Computed values

compound; symmetry; experimental value; theory; volume [Å³/atom]
Ba2WO3N; Immm; -; r2SCAN; 15.6
ScSn2SbS6; P1; -; rev-vdW-DF2; 23.5
Sc2Ir2B; Pmmm; -; r2SCAN; 15.7
FeHf2ZrN5; Cm; -; r2SCAN; 11.8
B19 VPt; Pmma; VPt (P4/mmm): volume = 14.08 Å³/atom (diffraction); r2SCAN; 14.3
W2MoO7; P-1; -; r²SCAN+U+rVV10; 11.7
Ga2MoO6; P-1; -; r²SCAN+U; 10.8
Zn2Ga3Ge5; P-3m1; -; r2SCAN; 20.4
CuPtS2; P-4m2; -; r²SCAN+rVV10; 17.7
NbWO4; P-1; -; r2SCAN; 11.4
Y2PtAs2; P63/mmc; -; r2SCAN; 22.2
Zr2WN4; P21; -; r2SCAN; 12.2
Zr6Si; C2/m; -; r2SCAN; 21.7
MnZn2Ga2P4; P-421m; -; r²SCAN+rVV10; 18.7
Ca4C3; Pc; -; r2SCAN; 22.3
Th5CdAs4; I4/m; -; r²SCAN+rVV10; 27.7